compound	space group	theory	atomic volume [Å³ per atom]	experiment
monoclinic Hg2P3Cl	No. 15	PET-OMAD-S (machine-learned potential)	22	-
triclinic Mg2Zn5CdO8	No. 1	r²SCAN	12	-
luzonite Al0.25Ga0.75As	No. 215	GGA-PBEsol	23	-
rhombohedral In2Al3P2As3	No. 160	PET-OMAD-S (machine-learned potential)	24	-
tetragonal perovskite sodium tantalate	-	MACE-MPA-0 (machine-learned potential)	12	NaTaO3 (Pnma): volume 12.54 Å³/atom (diffraction)
rhombohedral Hf2TiSe6	No. 148	PBE+D3(BJ)	23	-
rhombohedral InBP2	No. 160	LDA	17	-
monoclinic ordered AlP0.5Sb0.5	No. 6	PET-MAD-S 1.6 (machine-learned potential)	25	-
trigonal InGa2As3	No. 156	GGA-PBEsol	25	-
tetragonal MgSb2O6 (magnesium antimonate)	No. 136	r²SCAN	11	volume 10.97 Å³/atom (diffraction)
Sn3PbSeS3	P4/mmm	LDA	24	-
monoclinic NbSbO5	No. 9	GGA-PBE	12	-